Simulation summary

DFT-r2SCAN run on Au5Ba6Bi [#71] finished: cell volume per atom = 33 Å^3/atom
r2SCAN+rVV10 run on LiTe3ThTl [#63] finished: cell volume per atom = 33 Å^3/atom
r2SCAN+rVV10 run on PdPaI6 [C2/m] finished: cell volume per atom = 39 Å^3/atom
r2SCAN+rVV10 run on BaSe4Y2 [#63] finished: cell volume per atom = 29 Å^3/atom
DFT-r2SCAN run on TlUTeO6 [Imma] finished: cell volume per atom = 17 Å^3/atom
DFT-r2SCAN run on F2Gd2MgNa2O12Si4 [#14] finished: cell volume per atom = 12 Å^3/atom [lab value: volume 12.16 Å³/atom (diffraction)]
DFT-r2SCAN run on Ag4Ba2GaIn3 [#115] finished: cell volume per atom = 26 Å^3/atom
r2SCAN+rVV10 run on AgTbTe2 [#113] finished: cell volume per atom = 29 Å^3/atom